{"compound": "RaAlInTe₄", "space_group": "I222, No. 23", "system": "[100] axis strained uniaxially by -1.2%", "method": "PET-MAD-S 1.6 (machine-learned potential)", "remark": "without LO-TO splitting", "highest phonon wavenumber at q = 0 (without LO–TO splitting) [cm⁻¹]": 303}
{"compound": "HfNbWC₂", "space_group": "R3m, No. 160", "method": "N12", "electronic DOS in a window of about ±0.2 eV centered on the Fermi energy [states/eV per atom]": 0.293}
{"compound": "Ca₂LuWO₆", "space_group": "C2/m, No. 12", "method": "r²SCAN+D3(BJ)-ATM", "calculated bandgap [eV]": 0.0}
{"compound": "Mn₃CrAl₂B₄", "space_group": "Cm, No. 8", "method": "LDA", "remark": "doubtful: it includes the strain energy of another functional's geometry", "mixing energy relative to Mn₂AlB₂ and Cr₂AlB₂ in the Cmmm structure [meV atom⁻¹]": -1.573}
{"compound": "LiSbS", "space_group": "P2₁/m, No. 11", "method": "rVV10", "GH [GPa]": 18.73, "E_VRH [GPa]": 46.51, "Poisson's ratio (Voigt–Reuss–Hill average)": 0.241, "longitudinal wave speed cL in a polycrystal [km s⁻¹]": 3.842, "isotropic aggregate VS [km s⁻¹]": 2.243, "Debye temperature ΘD from the average sound velocity [K]": 257.1}
{"compound": "ZnBi₂SnO₆", "space_group": "R3, No. 146", "method": "GGA-PBEsol", "formation energy per atom [eV per atom]": -1.4}
{"compound": "Si3GeSn2", "space_group": "I-4m2", "method": "r²SCAN", "hole effective mass (harmonic mean over directions) [m₀]": 0.118}
{"compound": "SrAuAs", "space_group": "P6₃/mmc, No. 194", "method": "r²SCAN", "C44 [GPa]": 28.35, "Poisson's ratio (Voigt–Reuss–Hill average)": 0.258, "longitudinal wave speed cL in a polycrystal [km s⁻¹]": 3.748, "isotropic aggregate VS [km s⁻¹]": 2.142, "Debye temperature ΘD from the average sound velocity [K]": 242.9}
{"compound": "Ni₂CrS₄", "space_group": "I-42m, No. 121", "method": "PBEsol+DMFT", "largest long-lived d-shell local moment in the paramagnetic state [μB]": 0.238, "maximum equal-time d-shell moment [μB]": 1.885, "ratio of the quasiparticle effective mass to the band mass": 1.400}
{"compound": "TaNi₅", "space_group": "Cmmm, No. 65", "system": "(001) plane strained biaxially by -2.25%", "method": "GGA-PBEsol", "volume per atom [Å³ per atom]": 11}
{"compound": "TlMgInCl₆", "space_group": "P312, No. 149", "method": "PET-MAD-S 1.6 (machine-learned potential)", "GH [GPa]": 8.27, "E_VRH [GPa]": 21.83, "C11 [GPa]": 42.04, "C12 [GPa]": 18.88, "C13 [GPa]": 13.70, "C33 [GPa]": 20.52}
{"compound": "Rb₂ZnGeSe₄", "space_group": "I-42m, No. 121", "method": "PET-MAD-S 1.6 (machine-learned potential)", "GH [GPa]": 14.85, "E_VRH [GPa]": 37.13, "C11 [GPa]": 42.38, "C12 [GPa]": 13.12, "C13 [GPa]": 8.84, "C33 [GPa]": 84.17}
{"compound": "KNa₂POS₃", "space_group": "Cm, No. 8", "method": "LDA", "volume per atom [Å³ per atom]": 20}
{"compound": "InNbO₃", "space_group": "P4mm, No. 99", "method": "GGA-PBEsol", "remark": "doubtful: it relaxed to a cell whose proportions differ from the given one's by over 8%", "formation energy per atom [eV per atom]": -2.1}
{"compound": "SrLuCuS3", "space_group": "Cmcm", "method": "PET-OMAD-S (machine-learned potential)", "volume per atom [Å³ per atom]": 20, "observed": "volume 21.15 Å³/atom (298 K, diffraction)"}
{"compound": "MgHf₂Au₃", "space_group": "P4/mmm, No. 123", "system": "under 7.5 GPa", "method": "r²SCAN", "minimum optical phonon frequency ω_min at the Γ point (imaginary modes negative) [cm⁻¹]": 59.44}
{"compound": "Pt2PdB", "space_group": "Imma", "method": "rev-vdW-DF2", "electronic DOS in a window of about ±0.4 eV centered on the Fermi energy [states/eV per atom]": 0.533}
{"compound": "Cu₄SnSb", "space_group": "P4/mmm, No. 123", "method": "MS-PBEl", "electronic DOS in a window of about ±0.2 eV centered on the Fermi energy [states/eV per atom]": 0.333}
{"compound": "HgPt₃Al₈", "space_group": "Pm-3m, No. 221", "method": "OFR2", "remark": "doubtful", "electronic DOS in a window of about ±0.4 eV centered on the Fermi energy [states/eV per atom]": 0.401}
{"compound": "Pb₂SiGe₃", "space_group": "Cm, No. 8", "method": "HSE12s", "electronic DOS in a window of about ±0.2 eV centered on the Fermi energy [states/eV per atom]": 0.043}
{"compound": "Rb₂HOBr", "space_group": "P2₁/m, No. 11", "system": "[001] axis strained uniaxially by +0.5%", "method": "r²SCAN", "remark": "without LO-TO splitting", "highest phonon wavenumber at q = 0 (without LO–TO splitting) [cm⁻¹]": 3766}
{"compound": "chalcopyrite magnesium silicon nitride", "system": "under 20 GPa", "method": "r²SCAN", "calculated min. direct gap [eV]": 4.265, "observed": "MgSiN2 (Pna21): smallest direct gap 6.35 eV (film, optical transmittance)"}
{"compound": "InAl₄SbAs₄", "space_group": "Imm2, No. 44", "method": "HSE", "volume per atom [Å³ per atom]": 25}
{"compound": "RbNaZn₂P₂", "space_group": "P4mm, No. 99", "method": "B3PW91", "calculated min. direct gap [eV]": 1.674}
{"compound": "InGaB3P5", "space_group": "Cm", "method": "GGA-PBEsol", "formation energy per atom [eV per atom]": -0.1}
{"compound": "YNiCdSi₂", "space_group": "I-4m2, No. 119", "method": "GGA-PBEsol", "minimum optical phonon frequency ω_min at the Γ point (imaginary modes negative) [cm⁻¹]": 109.3}
{"compound": "Sn₄S₅", "space_group": "I4/m, No. 87", "method": "PET-OMAD-S (machine-learned potential)", "minimum optical phonon frequency ω_min at the Γ point (imaginary modes negative) [cm⁻¹]": 67.97}
{"compound": "TiAsPO6F2", "space_group": "P3m1", "method": "GGA-PBEsol", "remark": "doubtful: it includes the strain energy of another functional's geometry", "mixing energy relative to TiP₂O₆F₂ and TiAs₂O₆F₂ in the P-3m1 structure [meV atom⁻¹]": 8.370}
{"compound": "BaAg₂TiF₈", "space_group": "P2/m, No. 10", "system": "under 8 GPa", "method": "optB88-vdW", "volume per atom [Å³ per atom]": 14}
{"compound": "HfZrO₄ (hafnium zirconate)", "space_group": "Pc, No. 7", "system": "(001) plane strained biaxially by -0.5%", "method": "r²SCAN", "first-shell Zr bond distance (max.) [Å]": 2.257, "ε⊥ (normal to the (001) plane) [%]": 0.331}
{"compound": "Ca₄MgS₅", "space_group": "Immm, No. 71", "method": "HISS", "volume per atom [Å³ per atom]": 22}
{"compound": "In₄N₃Sb", "space_group": "R3m, No. 160", "method": "r²SCAN", "formation energy per atom [eV per atom]": 0.0}